formula & symmetry & system & method & remark & result & expt. \\
\hline
Sn$_{2}$Na$_{3}$ClF$_{6}$ & R-3c, #167 & - & LAK & - & a 5.700 Å; unit-cell edge length c 43.331 Å & a = 5.741, c = 43.503 Å (296 K, X-ray diffraction) \\
AgBiP2Se6 & R-3 & on the r2SCAN+rVV10 structure & G0W0@r²SCAN & - & calculated VBM–CBM gap 2.22 eV & band gap = 1.44 eV (single crystal, optical transmission) \\
C14 Mn$_{2}$Hf & P6$_{3}$/mmc, #194 & - & PET-OMat (a learned potential that was trained on PBE), at its own relaxed structure and not DFT's & - & volume per atom 14.0 Å^3/atom & volume = 14.79 Å³/atom (diffraction) \\
rock-salt nickel oxide & - & - & optB86b-vdW & - & rigidity modulus μ of the isotropic aggregate 78.0 GPa; E$_{iso}$ 208 GPa; isotropic Poisson's ratio 0.333; elastic stiffness constant C$_{11}$ 374 GPa; elastic stiffness constant C$_{12}$ 125 GPa; elastic stiffness constant C$_{13}$ 125 GPa & shear modulus = 84 GPa (298 K, fully dense), Young's modulus = 220 GPa (298 K, fully dense), Poisson's ratio = 0.28 (single crystal, 298 K), C11 = 271 GPa (298 K, ultrasonic), C12 = 125 GPa \\
beta-cesium sulfate & - & - & SCAN & - & a 8.257 Å; b-axis lattice constant 6.230 Å; unit-cell edge length c 10.890 Å & a = 8.239, b = 6.256, c = 10.937 Å (diffraction, on the paper's own axes) \\
europium oxysulfate & C2/c, #15 & - & rVV10 & - & volume per atom 12.8 Å^3/atom & volume = 12.36 Å³/atom (diffraction) \\
tetradymite-type Sb2Te2Se & R-3m & - & BLYP & it relaxed far from the starting structure & calculated VBM–CBM gap 0.61 eV & band gap = 0.34 eV (296 K, optical transmission) \\
Sm2Ti2O5S2 & I4/mmm & - & RPBE & - & a 3.862 Å; unit-cell edge length c 23.513 Å & a = 3.819, c = 22.964 Å (diffraction) \\
cubic Laves phase lanthanum dialuminide & Fd-3m, #227 & - & r²SCAN+rVV10 & - & cohesive energy 4.45 eV/atom & - \\
lithium iron phosphate & Pnma, #62 & - & BLYP & - & static dielectric constant ε$_{0}$ 11.6 & - \\
trippkeite copper(II) metaarsenite & - & - & PBE+D3 & in its own antiferromagnetic order & total magnetic moment per atom 0.00 μB per atom & net moment = 0.15 μB/atom (at 1.85 K, by SQUID magnetometry, on randomly oriented crystals) \\
Sb2O5 & C2/c & - & PET-MAD (a learned potential that was trained on r²SCAN), at its own relaxed structure and not DFT's & - & formation energy per atom -1.39 eV/atom & formation enthalpy = -232 kcal/mol (298 K) \\
A-lanthanum oxide & - & - & PBE+D3 & - & elastic stiffness constant C$_{33}$ 130 GPa; elastic stiffness constant C$_{44}$ 62.2 GPa; elastic stiffness constant C$_{66}$ 40.9 GPa & - \\
tungsten tetrachloride & C2/m, #12 & - & vdW-DF-cx & - & spin contribution to the W magnetic moment 0.00 μ_B & - \\
phosphorus pentaselenide & P2$_{1}$/c, #14 & - & revPBE+D3 & - & a 6.790 Å; b-axis lattice constant 19.378 Å; unit-cell edge length c 5.409 Å; angle β between lattice vectors a and c 113.16 degrees & - \\
iridium & - & - & rev-vdW-DF2 & - & bulk modulus 364 GPa & bulk modulus = 373 GPa (fcc, 298 K, from elastic constants) \\
Cu$_{3}$KS$_{2}$ & C2/m, #12 & - & r²SCAN & - & cohesive energy 3.64 eV/atom & - \\
β-silicon carbide & - & - & revPBE+D3 & - & rigidity modulus μ of the isotropic aggregate 192 GPa; E$_{iso}$ 449 GPa; isotropic Poisson's ratio 0.168; elastic stiffness constant C$_{11}$ 396 GPa; elastic stiffness constant C$_{12}$ 140 GPa; elastic stiffness constant C$_{13}$ 140 GPa & shear modulus = 192 GPa (zinc blende (3C, beta), quoted earlier experiment), Young's modulus = 410 GPa (β, whisker), Poisson's ratio = 0.21 (CVD, 99.9995% pure), C11 = 390 GPa (cubic), C12 = 146 GPa (β (zincblende)) \\
Heusler GaTiCo$_{2}$ & - & - & vdW-DF3-opt2 & - & a 5.788 Å & a = 5.85 Å \\
spinel zinc gallate & - & - & r²SCAN0 & - & rigidity modulus μ of the isotropic aggregate 94.5 GPa; E$_{iso}$ 247 GPa; isotropic Poisson's ratio 0.308; elastic stiffness constant C$_{11}$ 294 GPa; elastic stiffness constant C$_{12}$ 174 GPa; elastic stiffness constant C$_{13}$ 174 GPa & Young's modulus = 227 GPa (polycrystal) \\
MoCeO$_{4}$Cl & Pc, #7 & - & optB86b-vdW & - & total magnetic moment per atom 0.12 μB per atom & - \\
CsErZnSe3 & Cmcm & - & PBE0 & - & formation energy per atom -1.63 eV/atom & - \\
B2 AgY & - & - & r²SCAN0 & - & formation energy per atom -0.30 eV/atom & formation enthalpy = -0.278 eV/atom \\
CsCl-type TlBr & Pm-3m & - & OFR2 & without LO-TO splitting & highest phonon wavenumber at q = 0 (without LO–TO splitting) 38 cm-1 & zone-centre TO phonon = 43 cm⁻¹ (table mostly at 300 K) \\
kagome Bi$_{5}$Ti$_{3}$Cs & - & - & r²SCAN+D4 & - & total magnetic moment per atom 0.00 μB per atom & - \\
potassium tetracyanomercurate & Fd-3m, #227 & - & revTPSS & - & volume per atom 25.1 Å^3/atom & volume = 23.61 Å³/atom (diffraction) \\
Ti2CS & P63/mmc & - & MS2 & - & formation energy per atom -1.35 eV/atom & - \\
cobalt monoboride & Pnma, #62 & - & PBEsol & - & total magnetic moment per atom 0.00 μB per atom & - \\
cadmoselite (cadmium selenide) & - & - & LDA & - & elastic stiffness constant C$_{33}$ 90.7 GPa; elastic stiffness constant C$_{44}$ 13.6 GPa; elastic stiffness constant C$_{66}$ 15.1 GPa & C33 = 83.6 GPa (hexagonal, single crystal, constant electric field), C44 = 13 GPa, C66 = 14.3 GPa (hexagonal, 298 K, ultrasound) \\
1T-TiSe2 & P-3m1 & - & HSE06+D3 & - & bulk modulus 46 GPa & - \\
rock-salt calcium telluride & - & - & BEEF-vdW & - & a 6.454 Å & a = 6.34 Å (rock-salt, 298 K) \\
spinel cadmium indate & Fd-3m, #227 & - & r²SCAN & - & calculated VBM–CBM gap 1.57 eV & - \\